Computed values

Ba2CrNbS6 (space group Fm-3m)
functional: MS1
remark: not the ground state
V/N: 22.7 Å^3/atom

ScPdIn2 (space group #123)
functional: PBEsol
basal-plane ρλ: 10.77 10⁻¹⁶ Ω m²
c-axis resistivity scaling figure of merit (ρ0λ): 12.25 10⁻¹⁶ Ω m²
polycrystalline Poisson's ratio ν (Hill average): 0.329
longitudinal sound speed in the polycrystalline material: 4.214 km s⁻¹
shear sound speed (polycrystalline): 2.128 km s⁻¹
ΘD (elastic): 264.6 K

MgCd2ZnS4 (space group #6)
functional: PBEsol
lowest zone-center optical phonon frequency (negative if imaginary): 42.05 cm-1
orientationally averaged electronic relative permittivity εr,∞: 5.566
n∞ (orientational average): 2.359

Cd4ZnSTe4 (space group #160), -1% biaxial strain in the (11-20) plane
functional: r2SCAN0
calculated Eg (direct): 2.074 eV
strain energy per atom: 1.579 meV/atom
average in-plane stress (tensile positive): -0.803 GPa

Ge3S3Se2Te (space group #156)
functional: optB88-vdW
remark: doubtful: it includes the strain energy of another functional's geometry
heat of formation: -0.17 eV per atom

Sr2Sb2O7 (space group Imma), -2.4% biaxial strain in the (001) plane, other dimensions held
functional: HSE06
calculated Eg (direct): 4.143 eV

AlSb2O4Br (space group #123)
functional: PBEsol
static k value: 39.8

SrNiSn3 (space group Fmm2)
functional: PBEsol
V/N: 24.0 Å^3/atom
lab value: SrNiSn3 (I4mm): volume = 24.44 Å³/atom (diffraction)

TeO2 (space group #41)
functional: PBEsol+D3(BJ)
remark: doubtful: it relaxed to a cell whose proportions differ from the given one's by over 8%
V/N: 13.3 Å^3/atom
lab value: TeO2 (P41212): volume = 14.66 Å³/atom (diffraction)

Na2MgSnSe4 (space group I-4), at 0.5 GPa
functional: HSE06
calculated Eg (direct): 2.683 eV

PtPdIn (space group #12), +3.6% shear strain between [010] and [001]
functional: HISS
calculated bandgap energy: 0.00 eV

Zn4Hg2Se2TeS3 (space group #5)
functional: r2SCAN
directionally averaged hole effective mass (harmonic mean): 0.241 m_e
GH: 23.18 GPa
modulus of elasticity (Hill average): 61.79 GPa
polycrystalline Poisson's ratio ν (Hill average): 0.333
longitudinal sound speed in the polycrystalline material: 3.926 km s⁻¹

ZrTiSe4 (space group #10), +3% biaxial strain in the (100) plane
functional: rVV10
V/N: 25.2 Å^3/atom
lab value: unstrained ZrTiSe4 (P2/m): volume = 23.13 Å³/atom (diffraction)

HfPbSe3Te (space group P3m1), +0.8% biaxial strain in the (0001) plane
functional: HSE06+D3(BJ)
V/N: 26.2 Å^3/atom

SrNiCu2 (space group #166)
functional: SevenNet-0 (machine-learned potential)
heat of formation: -0.08 eV per atom

Sr4Cd4SiGe3 (space group #107)
functional: PBEsol
lowest zone-center optical phonon frequency (negative if imaginary): 64.58 cm-1

Ti4PtAg (space group #123)
functional: PBEsol
heat of formation: -0.38 eV per atom

VMo (space group #65), on the lattice of VAl
functional: r2SCAN-L
density of states within about 0.2 eV of the Fermi energy: 1.067 states/eV per atom
Fermi velocity averaged over the Fermi surface: 4.431 10⁵ m/s

LiCaBO3 (space group #2)
functional: MACE-MPA-0+D3(BJ) (machine-learned potential)
GH: 32.08 GPa
modulus of elasticity (Hill average): 85.24 GPa
polycrystalline Poisson's ratio ν (Hill average): 0.328
longitudinal sound speed in the polycrystalline material: 6.925 km s⁻¹
shear sound speed (polycrystalline): 3.500 km s⁻¹
ΘD (elastic): 522.4 K

Cu2MnZrTe4 (space group #42)
functional: WC
magnetic moment per atom: 0.00 μB/atom

Ti2VSi3 (space group #38)
functional: LDA
lowest zone-center optical phonon frequency (negative if imaginary): 144.3 cm-1

ZrSn2Se4Te2 (space group #156)
functional: r2SCAN+D3(BJ)
lowest zone-center optical phonon frequency (negative if imaginary): 16.44 cm-1

Ga7As4Sb3 (space group #160)
functional: r2SCAN
theoretical density: 5.396 g/cm^3
average nearest-neighbor distance ⟨dNN⟩: 2.503 Å
unit-cell parameter a: 4.154 Å
c-axis length: 71.22 Å
mean Ga-site bond distance (CN = 4): 2.545 Å

FePt2Sb (space group I4/mmm)
functional: PBEsol
theoretical density: 15.10 g/cm^3
average nearest-neighbor distance ⟨dNN⟩: 2.767 Å
unit-cell parameter a: 3.913 Å
c-axis length: 8.156 Å
mean Pt-site bond distance (CN = 12): 2.806 Å